Computed values

According to PET-OMat-S (machine-learned potential), TaNbC2 in R-3m, #166 (3 GPa) (remark: without LO-TO splitting) has a highest zone-center phonon of 661 cm⁻¹.
At the SevenNet-0+D3(BJ) (machine-learned potential) level, SiO2 in P6_322, #182 (ε_biax = +1.2% in the (10-10) plane) shows an energy relative to the unstrained cell of 2.528 meV/atom and a mean in-plane stress, positive in tension of 2.171 GPa.
At the PBE+D3 level, Al2AsP in P3m1, #156 (ε_biax = -1.5% in the (10-10) plane) shows an energy relative to the unstrained cell of 5.006 meV/atom and a mean in-plane stress, positive in tension of -2.473 GPa.
According to r2SCAN+D3(BJ), Li2AuAs in Fm-3m, #225 has a volume of 14.6 Å³ per atom.
Experimentally, Ti (P63/mmc) has a volume of 17.64 Å³/atom (diffraction). At the DFT-PBEsol level, face-centered cubic Ti shows a volume of 16.7 Å³ per atom.
According to LDA (VWN), NbSSe in P-3m1, #164 has a density of states within about 0.2 eV of the Fermi level of 0.910 states/eV per atom.
According to DFT-r2SCAN, Li2In2SeS3 in C2, #5 has a density of 3.674 g/cm³, a mean distance to the nearest neighbour of 2.463 Å, a lattice constant a of 12.72 Å, a lattice constant b of 5.746 Å, a lattice constant c of 5.808 Å and a β of the conventional cell of 116.9 °.
At the PBE+D3(BJ) level, SnSSe in P21/m (+0.8% biaxial strain in the (100) plane) shows an energy relative to the unstrained cell of 1.141 meV/atom and a mean in-plane stress, positive in tension of 0.965 GPa.